Simulation summary

compound & symmetry & case & lab value & functional & result \\
\hline
Pb5SSe4 & I4/mmm, #139 & - & - & GFN1-xTB (tight binding) & lowest optical phonon at the zone centre (negative if imaginary) -103.4 cm⁻¹ \\
NaCl-type LaSb & - & biaxial ε∥ = -2%, (001) plane & - & PET-OMat-S (machine-learned potential) & lowest optical phonon at the zone centre (negative if imaginary) 99.01 cm⁻¹ \\
YIn3Te4 & I422 & - & - & SevenNet-0 (machine-learned potential) & lowest optical phonon at the zone centre (negative if imaginary) -46.87 cm⁻¹ \\
HfZrSn2O8 & P422 & - & - & PET-OMat-S (machine-learned potential) & lowest optical phonon at the zone centre (negative if imaginary) -54.27 cm⁻¹ \\
Hg2SSe & P-4m2 & - & - & GGA-PBE & lowest optical phonon at the zone centre (negative if imaginary) 17.43 cm⁻¹ \\
TlScTe2 & P4/mmm, #123 & - & - & GGA-PBE & lowest optical phonon at the zone centre (negative if imaginary) -132.9 cm⁻¹ \\
CoNiTi2O6 & R3 & - & - & MACE-MPA-0 (machine-learned potential) & lowest optical phonon at the zone centre (negative if imaginary) 129.5 cm⁻¹ \\
YSc2N3 & P-3m1 & -0.8% biaxial strain in the (0001) plane & - & MACE-MPA-0+D3(BJ) (machine-learned potential) & lowest optical phonon at the zone centre (negative if imaginary) 155.7 cm⁻¹ \\
Ni2AlSb & P4mm, #99 & - & - & MACE-MPA-0 (machine-learned potential) & lowest optical phonon at the zone centre (negative if imaginary) 69.75 cm⁻¹ \\
KF & Fm-3m, #225 & uniaxial strain ε = +2% along [001] & unstrained KF (Fm-3m): electronic permittivity 1.85; unstrained KF (NaCl type, Fm-3m): refractive index 1.361 (at 589 nm, 291 K) & PBE+D3(BJ) & lowest optical phonon at the zone centre (negative if imaginary) 152.8 cm⁻¹; mean electronic relative permittivity 1.976; long-wavelength refractive index (mean over directions) 1.406; birefringence (extraordinary less ordinary index) -0.004 \\
1T-TiTe2 & P-3m1 & -2.4% biaxial strain in the (0001) plane & - & r2SCAN+D3(BJ) & lowest optical phonon at the zone centre (negative if imaginary) 103.2 cm⁻¹ \\
c-BAs & - & +3.38% shear, axes [001] and [110] & - & GFN1-xTB (tight binding) & lowest optical phonon at the zone centre (negative if imaginary) 686.6 cm⁻¹ \\
fluorite-type PbF2 & - & - & - & PET-OMat-S (machine-learned potential) & lowest optical phonon at the zone centre (negative if imaginary) 95.86 cm⁻¹ \\
InAl2P2Sb & P3m1, #156 & at the lattice parameters of InAl2P2As & - & PET-MAD-S 1.6 (machine-learned potential) & lowest optical phonon at the zone centre (negative if imaginary) 34.37 cm⁻¹ \\
Zn4NSbBr2 & I-4m2, #119 & - & - & PET-OMAD-S (machine-learned potential) & lowest optical phonon at the zone centre (negative if imaginary) -244.0 cm⁻¹ \\
Pb2ZrVS6 & P-3m1, #164 & - & - & SevenNet-l3i5 (machine-learned potential) & lowest optical phonon at the zone centre (negative if imaginary) -101.0 cm⁻¹ \\